Computed values

MACE-MPA-0 (machine-learned potential) gives tetragonal ScTiAu4Al2 (P4/mmm, no. 123) (remark: without LO-TO splitting) an ω_max(Γ) of 244 cm⁻¹.
DFT-PBEsol gives rhombohedral ZnCd4S2Se3 (R3m, no. 160) (under biaxial strain of -1% in the (0001) plane) (remark: without LO-TO splitting) an ω_max(Γ) of 295 cm⁻¹.
DFT-PBEsol predicts that tetragonal V4GaGe (P4/mmm, no. 123) (remark: without LO-TO splitting) has an ω_max(Γ) of 333 cm⁻¹.
DFT (r2SCAN) predicts that A15 Cr3Pt (at a pressure of 3 GPa) (remark: without LO-TO splitting) has an ω_max(Γ) of 262 cm⁻¹.
PET-OMat-S (machine-learned potential) gives orthorhombic Cd2HgS2Te (Imm2, no. 44) (under biaxial strain of +1.5% in the (010) plane) (remark: without LO-TO splitting) an ω_max(Γ) of 248 cm⁻¹.
DFT (r2SCAN) gives monoclinic Hf3TiO8 (C2/m, no. 12) (under biaxial strain of -0.8% in the (001) plane) (remark: without LO-TO splitting) an ω_max(Γ) of 811 cm⁻¹.
PET-MAD-S 1.6 (machine-learned potential) predicts that monoclinic Zn2SnTe2Se2 (P2, no. 3) (remark: without LO-TO splitting) has an ω_max(Γ) of 213 cm⁻¹.
SevenNet-l3i5 (machine-learned potential) predicts that tetragonal SrAg2O2 (I4_1/amd, no. 141) (remark: without LO-TO splitting) has an ω_max(Γ) of 519 cm⁻¹.
hybrid DFT (HSE06) gives rhombohedral Na3VS3Se (R3m, no. 160) (remark: without LO-TO splitting) an ω_max(Γ) of 493 cm⁻¹.
hybrid DFT (HSE06) predicts that tetragonal Ca2IrZnC (P4/mmm, no. 123) (remark: without LO-TO splitting) has an ω_max(Γ) of 760 cm⁻¹.
DFT-PBEsol predicts that cubic VRhSn (F-43m, no. 216) (remark: without LO-TO splitting) has an ω_max(Γ) of 230 cm⁻¹.
PET-OMat-S (machine-learned potential) predicts that monoclinic In3AlN3As (Cm, no. 8) (remark: without LO-TO splitting) has an ω_max(Γ) of 610 cm⁻¹.
DFT-PBEsol predicts that orthorhombic Ga3AlN2Sb2 (Pmm2, no. 25) (remark: without LO-TO splitting) has an ω_max(Γ) of 699 cm⁻¹.
PET-OMat-S (machine-learned potential) gives VCo2Zn (Fm-3m) (remark: without LO-TO splitting) an ω_max(Γ) of 251 cm⁻¹.
DFT-PBEsol gives tetragonal CuAlSe2 (copper aluminum diselenide) (P4_2/m, no. 84) (under biaxial strain of +2.25% in the (001) plane) (remark: without LO-TO splitting) an ω_max(Γ) of 427 cm⁻¹.
DFT (r2SCAN) gives rhombohedral Ba2AgSb (R3m, no. 160) (remark: without LO-TO splitting) an ω_max(Γ) of 109 cm⁻¹.
DFT (r2SCAN) gives YLuAl2O6 (R-3) (remark: without LO-TO splitting) an ω_max(Γ) of 691 cm⁻¹.
DFT-PBEsol gives ZnHgSeTe (P3m1) (remark: without LO-TO splitting) an ω_max(Γ) of 212 cm⁻¹.
DFT-PBEsol gives Ti2TaSi6 (C222) (remark: without LO-TO splitting) an ω_max(Γ) of 407 cm⁻¹.
DFT-PBEsol predicts that tetragonal Ta2W2Mo (I4mm, no. 107) (+3% axial strain along [100] at fixed cross-section) (remark: without LO-TO splitting) has an ω_max(Γ) of 237 cm⁻¹.
DFT-PBEsol predicts that trigonal Cd5HgS5Se (P3m1, no. 156) (remark: without LO-TO splitting) has an ω_max(Γ) of 292 cm⁻¹.
PET-MAD-S 1.6+D3(BJ) (machine-learned potential) gives monoclinic Sn5SiAs6 (Cm, no. 8) (remark: without LO-TO splitting) an ω_max(Γ) of 391 cm⁻¹.
SevenNet-0 (machine-learned potential) gives monoclinic Rb3La3S3Te2Se (Cm, no. 8) (remark: without LO-TO splitting) an ω_max(Γ) of 193 cm⁻¹.
Experiment gives unstrained InP (zinc blende (B3), F-43m) a highest zone-centre phonon of 306.9 cm⁻¹ (confocal micro-Raman). DFT-PBEsol gives InP (indium phosphide) (under biaxial strain of -1.5% in the (110) plane) (remark: without LO-TO splitting) an ω_max(Γ) of 305 cm⁻¹.
DFT-PBEsol gives tetragonal ZnPdAu6 (I4/mmm, no. 139) (remark: without LO-TO splitting) an ω_max(Γ) of 183 cm⁻¹.
MACE-MPA-0 (machine-learned potential) predicts that orthorhombic Ti3Mn (Immm, no. 71) (remark: without LO-TO splitting) has an ω_max(Γ) of 226 cm⁻¹.
PET-OMAD-S (machine-learned potential) predicts that rhombohedral HgZn4S4Se (R3m, no. 160) (remark: without LO-TO splitting) has an ω_max(Γ) of 332 cm⁻¹.
EAM (force field) predicts that hexagonal Pd3Cu (P6_3/mmc, no. 194) (remark: without LO-TO splitting) has an ω_max(Γ) of 220 cm⁻¹.
DFT (r2SCAN) gives tetragonal Ga2Se3 (gallium(III) selenide) (I4_1md, no. 109) (under biaxial strain of +1.2% in the (001) plane) (remark: without LO-TO splitting) an ω_max(Γ) of 300 cm⁻¹.
MACE-MPA-0 (machine-learned potential) gives TiHf2Nb3C3 (R3) (remark: without LO-TO splitting) an ω_max(Γ) of 562 cm⁻¹.
r²SCAN+D3(BJ) predicts that orthorhombic Ca3MgO4 (Cmmm, no. 65) (uniaxially strained by +1.6% along [001]) (remark: without LO-TO splitting) has an ω_max(Γ) of 540 cm⁻¹.
DFT-PBEsol predicts that Ba2MnH7 (Cm) (on the lattice of Ba2ReH7) (remark: without LO-TO splitting) has an ω_max(Γ) of 1841 cm⁻¹.